## TiVO3 [R-3]
PET-OMat-S (machine-learned potential) results
average volume per atom: 11 A^3/atom

## monoclinic Fe2NiPdB4 [Pm]
PBEsol results
average volume per atom: 8 A^3/atom

## monoclinic gallium oxide, uniaxial strain ε = +1% along [010]
PBE results
average volume per atom: 11 A^3/atom
lab value: unstrained Ga2O3 (C2/m): volume 10.44 Å³/atom (273 K, diffraction)

## trigonal Ag2Cl [P-3m1]
revPBE+D3(BJ) results
average volume per atom: 18 A^3/atom

## orthorhombic CuBiF4 [Cmmm]
PBE results
average volume per atom: 16 A^3/atom

## rhombohedral Ti2VTa2C5 [R-3m], biaxially strained by +3% in the (0001) plane
PBE results
average volume per atom: 11 A^3/atom

## monoclinic Ga6AlP2As5 [Cm]
PBE results
average volume per atom: 23 A^3/atom

## tetragonal BaSrHf2O6 [P4/mmm], uniaxial strain ε = +1.2% along [110]
PET-OMat-S (machine-learned potential) results
average volume per atom: 15 A^3/atom